DFT-PBEsol run on CuCr2S2Te2 (Cm), -0.75% biaxial strain in the (100) plane finished: volume = 19.5 Å³ per atom
DFT-PBE run on wurtzite gallium arsenide (P63mc) finished: volume = 23.8 Å³ per atom [experiment: GaAs (F-43m): volume 22.59 Å³/atom (diffraction)]
SCAN run on Hf2TiRuN4 (Pmmm) finished: volume = 10.6 Å³ per atom
DFT-PBE run on hafnium silicate (HfSiO4) (F222) finished: volume = 18.9 Å³ per atom [experiment: HfSiO4 (I41/amd): volume 10.73 Å³/atom (diffraction)]
DFT-PBE run on Lu2Ga2AlN5 (I4mm) finished: volume = 11.3 Å³ per atom
PBE+U run on Cs2In2Cr2O7 (P-31m) finished: volume = 15.2 Å³ per atom
r2SCAN+D3(BJ) run on Sb (Pm-3m) finished: volume = 28.7 Å³ per atom [experiment: volume 31.55 Å³/atom (diffraction)]
MACE-MPA-0 (machine-learned potential) run on iron monosilicide (FeSi) (P63/mmc), started as NiAs type finished: volume = 11.0 Å³ per atom
MACE-MPA-0 (machine-learned potential) run on Nb4TiN5 (I4/mmm) finished: volume = 10.7 Å³ per atom
DFT (LDA) run on Li2PtH4 (I4/mmm) finished: volume = 8.8 Å³ per atom
PET-MAD-S 1.6+D3(BJ) (machine-learned potential) run on Hf2ZrS3Se3 (P3m1) finished: volume = 23.9 Å³ per atom
rev-vdW-DF2 run on InGa2N3 (P63/mcm) finished: volume = 17.2 Å³ per atom
SevenNet-l3i5 (machine-learned potential) run on Al5As2Sb3 (I-4m2), +1.5% biaxial strain in the (001) plane finished: volume = 28.2 Å³ per atom
PET-OMat-S (machine-learned potential) run on Li2IrOsO6 (R3) finished: volume = 10.0 Å³ per atom
RPBE run on HZO (HfZrO4) (P4/nbm) finished: volume = 11.5 Å³ per atom
DFT (LDA) run on WMo3N2 (C2/m), -2% biaxial strain in the (010) plane finished: volume = 11.4 Å³ per atom
PBE+D3(BJ) run on CaZn5 (P6/mmm) finished: volume = 16.7 Å³ per atom
DFT-PBEsol run on Pd2GeSi (P21/m) finished: volume = 15.2 Å³ per atom
DFT-r2SCAN run on InAl3P2As2 (Pmm2), at 1 GPa finished: volume = 22.6 Å³ per atom
DFT-PBEsol run on Ti12In2TlSn (P-6m2), +1.5% uniaxial strain along [0001] finished: volume = 17.6 Å³ per atom
optB88-vdW run on Sr2TiSnO6 (P4/mbm) finished: volume = 12.8 Å³ per atom
GFN1-xTB (tight binding) run on wurtzite silicon carbide, +1.6% biaxial strain in the (10-10) plane finished: volume = 11.6 Å³ per atom [experiment: unstrained SiC (P63mc): volume 10.34 Å³/atom (diffraction)]
CHGNet 0.3.0 (machine-learned potential) run on CoVO4 (Cmmm), +1% biaxial strain in the (010) plane finished: volume = 10.2 Å³ per atom
MACE-MPA-0 (machine-learned potential) run on La2PtVO6 (P4/mmm) finished: volume = 12.9 Å³ per atom